ZrTiRe4 (P63mc) was studied in revTPSS, where its near-Fermi-level density of states (DOS, window half-width ≈ 0.4 eV) equals 1.026 states/eV per atom.
Within WC, a neutral Mo-on-Al antisite in Mo6AlSi (Pm-3) (32-atom cell, from the pure elements) (remark: doubtful: it includes the strain energy of another functional's geometry) is found to have an energy of formation of 2.06 eV.
Within vdW-DF-cx, the (11-20) facet of TiZrCS (R3m) (10.0 Å slab) is found to have a near-Fermi-level density of states (DOS, window half-width ≈ 0.2 eV) of 0.355 states/eV per atom.
Within PET-OMAD-S (machine-learned potential), the (11-20) facet of Si<sub>2</sub>CGe (P3m1) (5.1 Å slab) is found to have a surface energy σ of 0.74 J m⁻².
GeSi<sub>2</sub>N<sub>4</sub> (R3m) was studied in PBE, where its unit-cell parameter a equals 5.616 Å and its c lattice constant equals 13.83 Å.
The (0 0 1) facet of TiGeO<sub>4</sub> (P2<sub>1</sub>/c) (7.4 Å slab) was studied in PBEsol, where its surface energy σ equals 1.27 J m⁻².
Sn2GeSiN4 (Pma2) was studied in PBE, where its directionally averaged hole effective mass (harmonic mean) equals 0.690 mₑ.
Within r²SCAN, Nb substituting for Sc in ScHf5 (P-62m) (1 in 6) is found to have a near-Fermi-level density of states (DOS, window half-width ≈ 0.4 eV) of 0.749 states/eV per atom.
Within PBE, neutral Al on the Mg site (Al<sub>Mg</sub>) (next to 4 Al, 2 In and 6 Mg) in ordered MgAl<sub>0.5</sub>In<sub>0.5</sub> (P2/m) (supercell of 32 atoms) is found to have a near-Fermi-level density of states (DOS, window half-width ≈ 0.4 eV) of 0.401 states/eV per atom.
Within HSE06@PBE, a 2D slab of Bi<sub>2</sub>Te<sub>2</sub>S (R3m) (1 layer thick) is found to have a theoretical smallest valence-to-conduction band gap at the same k-point of 1.848 eV. In the lab, bulk Bi2Te2S (R-3m) shows a band gap of 0.22 eV (polycrystal, from the Seebeck coefficient against temperature).
Ga<sub>2</sub>In<sub>2</sub>N<sub>3</sub>As (Cm) was studied in PBE (remark: doubtful: it includes the strain energy of another functional's geometry), where its E<sub>f</sub> equals 0.15 eV atom⁻¹.
The (11-20) surface of PtAgCu3 (R3m) (5.5 Å film) was studied in r²SCAN, where its near-Fermi-level density of states (DOS, window half-width ≈ 0.2 eV) equals 0.394 states/eV per atom.
Within PBEsol, the neutral W vacancy (V<sub>W</sub>) in ordered W<sub>0.5</sub>Mo<sub>0.5</sub>Si<sub>2</sub> (C2/m) (36-atom supercell, elemental reference states) is found to have an energy of formation of 3.33 eV.
Within MS2, Co2 Cu3 Ir1 Mo1 W1 (Pm, no. 6) is found to have a theoretical energy gap of 0.00 eV.
Within PBEsol0, a neutral native Cl interstitial (Cl<sub>i</sub>) in vacancy-ordered double perovskite Rb<sub>2</sub>TeCl<sub>6</sub> (supercell of 36 atoms) (remark: doubtful) is found to have a theoretical max. energy gap near E<sub>F</sub> of 2.637 eV. As measured, undoped Rb2TeCl6 (Fm-3m) has an optical gap of 2.38 eV (300 K, diffuse reflectance).
Within MACE-MPA-0 (machine-learned potential), Sn substituting for Ga (site 1 of 3) in GaBN2 (P3m1) (1 in 12) is found to have an energy of substitution of 3.28 eV.
Within PET-OMAD-S (machine-learned potential), the (11-20) facet of ordered Zr<sub>0.5</sub>Ti<sub>0.5</sub>N (R-3m) (4.7 Å slab) is found to have a surface energy σ of 2.94 J m⁻².
The (110) surface of zinc-blende SiGe (F-43m) (6.0 Å film, hydrogen-capped) was studied in RPBE, where its electron affinity (EA) equals 3.09 eV.
The (11-20) facet of trigonal Y<sub>2</sub>O<sub>2</sub>S (3.8 Å slab) was studied in PBEsol, where its surface energy σ equals 1.16 J m⁻².
Within PBE, a 2D slab of TaSe<sub>2</sub> (P6<sub>3</sub>/mmc) (1 layer thick) (remark: doubtful: it includes the strain energy of another functional's geometry) is found to have a cleavage energy E<sub>cl</sub> of -0.08 J m⁻².
A sheet of HfSSe was studied in PBEsol, where its theoretical energy gap equals 0.64 eV.
Within r²SCAN+SOC, the neutral Hg vacancy (V<sub>Hg</sub>) in LiHg<sub>3</sub> (P6<sub>3</sub>/mmc) (supercell of 24 atoms) is found to have a near-Fermi-level density of states (DOS, window half-width ≈ 0.4 eV) of 0.310 states/eV per atom.
SrCu2As2 (Fmmm) was studied in revTPSS, where its near-Fermi-level density of states (DOS, window half-width ≈ 0.4 eV) equals 0.373 states/eV per atom.
A 2D slab of CrSiTe<sub>3</sub> (R-3) (3-layer-thick film) was studied in LDA (VWN), where its magnetic moment per atom equals 0.60 μ_B/atom.